Simulation summary

Compound & Symmetry & System & Method & Remark & Result & measured \\
\hline
Ge3P4 & P-43m & - & r2SCAN & - & formation enthalpy 0.02 eV atom⁻¹ & - \\
AgGaHg2S4 & I-42m & - & r2SCAN & - & D_calc 6.19 g cm⁻³; signed distance to the hull of all other phases (positive above) 18 meV per atom; crystal binding energy relative to isolated atoms 2.73 eV atom⁻¹ & - \\
BC4LiN4 & P-43m & - & r2SCAN & - & formation enthalpy -0.03 eV atom⁻¹ & - \\
F44Pa3RuSr8 & P1 & - & r2SCAN & the magnetic order is undecided & net spin moment 0.05 μB/atom & - \\
matteuccite (NaHSO4·H2O) & - & - & r2SCAN+rVV10 & - & volume 10.3 Å^3/atom & volume 10.83 Å³/atom (diffraction) \\
C4Ta3Ti & Cmmm & - & r2SCAN & - & formation enthalpy -0.80 eV atom⁻¹ & - \\
spinel CdIn2O4 & Fd-3m & - & HSE06 & - & calculated min. direct gap 2.65 eV; calculated E_g^SOC 2.57 eV & - \\
As2S3 & P2_1/c & - & the study of doping limits (r2SCAN+rVV10, against HSE06's band edges) & - & n-type doping limit below the conduction band minimum 0.37 eV; p-type doping limit above the VBM 0.07 eV; max(n-type doping limit below CBM, p-type doping limit above VBM) 0.37 eV & - \\
Pt3Sc4Zn & R-3m & - & r2SCAN & - & calculated band-gap energy 0.00 eV & - \\
Co4GeMn3 & I4/mmm & - & r2SCAN & - & elongation of the equilibrium crystal habit 1; flatness of the Wulff construction 1.03; surface area fraction of the dominant form on the equilibrium crystal shape 20 %; area-averaged γ of the equilibrium crystal shape (ECS) 2.21 J/m^2; 5 nm particle formation energy 0.003 eV atom⁻¹; sphericity of the equilibrium crystal shape 0.96 & - \\
B2Ca3Rh7 & R-3m & - & r2SCAN & - & formation enthalpy -0.53 eV atom⁻¹ & - \\
CaNbO4 & P21/c & - & a hybrid's calculation of manganese's light (HSE06 ΔSCF on r2SCAN+U's structure, scaled to measurement) & - & photon energy of Mn(II) emission 1.53 eV & - \\
Cu2C5NH12Br3 & P-1 & - & r2SCAN+rVV10 & - & formation enthalpy -0.27 eV atom⁻¹ & - \\
Ni4SiSn3(0 0 1) surface & P2_1/m & no spin & r2SCAN & - & workfunction 4.41 eV & - \\
Cu2GeHgS3Se & Cm & - & r2SCAN & - & volume 20.7 Å^3/atom & - \\
Ba2MgO6Te & Fm-3m & - & r2SCAN+rVV10 & - & G-modulus 84 GPa; Young modulus 208 GPa & - \\
O5Ti3 & Cmcm & - & r2SCAN+U & - & G-modulus 73 GPa; Young modulus 195 GPa & - \\
Hg27PS26 & F-43m & - & HSEsol & - & formation enthalpy -0.23 eV atom⁻¹ & - \\
MgMo2O7 & P2_1/c & Cu_{i} & r2SCAN, against HSE06's band edges & - & donor depth below E_c 0.83 eV; deepest defect energy level (above the VBM or below the CBM, whichever is closer) 1.60 eV & - \\
Ti5CoSb2 & I4/mcm & - & r2SCAN & - & formation enthalpy -0.47 eV atom⁻¹ & - \\
Na2O3Si & Cmc2_1 & - & r2SCAN+rVV10 & - & D_calc 2.68 g cm⁻³; signed distance to the hull of all other phases (positive above) -47 meV per atom; crystal binding energy relative to isolated atoms 5.19 eV atom⁻¹ & density 2.614 g/cm³ \\
Ca2ScPt7As3 & I-4m2 & (116) surface & r2SCAN+rVV10 & - & workfunction 4.57 eV & - \\
GeMn8(0 1 0) surface & Fmmm & - & r2SCAN & on the Mn side of (010), next to Mn & energy of dissociatively adsorbed H2O with adjacent fragments, using the r²SCAN functional -1.87 eV & - \\
Ac3O7U & Cmcm & - & HSE06 & without spin-orbit coupling & HSE06 Fermi surface complexity factor for electrons 1.1; HSE06 electron effective mass along the lightest direction 1.42 m0; effective mass m* of electrons along the axis of largest mass from the HSE06 hybrid functional 37.81 m0; minimum same-k energy spacing from the lowest conduction band to the next near the conduction band minimum in HSE06 0.00 eV; assured electron Fermi-surface complexity factor N_v*K* at the HSE06 level 0.9; assured DOS mass m_d* for electrons from HSE06 2.75 m0 & - \\
CdMg2S3 & Cmc2_1 & - & r2SCAN & - & volume 23.5 Å^3/atom & - \\
Hf6Mo11O48Os & Cm & - & HSE06 & - & calculated min. direct gap 2.65 eV & - \\
Mn2Pd3 & I4/mmm & - & r2SCAN & - & volume 14.8 Å^3/atom & - \\
I4La & P-1 & - & r2SCAN+rVV10 & - & D_calc 4.97 g cm⁻³; signed distance to the hull of all other phases (positive above) 30 meV per atom; crystal binding energy relative to isolated atoms 3.37 eV atom⁻¹ & - \\
Pd7Au4Hg & P-1 & - & RPBE & on (001) & electrochemical double layer capacitance per unit area at the RPBE level 14.4 μF/cm²; PZC (RPBE) 0.41 V & - \\
KNb3O8 & Cmcm & - & r2SCAN & - & high-frequency dielectric constant ε_∞ (r2SCAN) 3.88 & - \\
Ba7Sr8PrO16 & R-3m & (10-11) surface & r2SCAN & - & surface energy σ 0.64 J/m^2 & - \\
ZrCu4Si2 & P42/mnm & (110) surface, slab: large & RPBE & - & hydrogen adsorption energy calculated with the RPBE functional -0.761 eV & - \\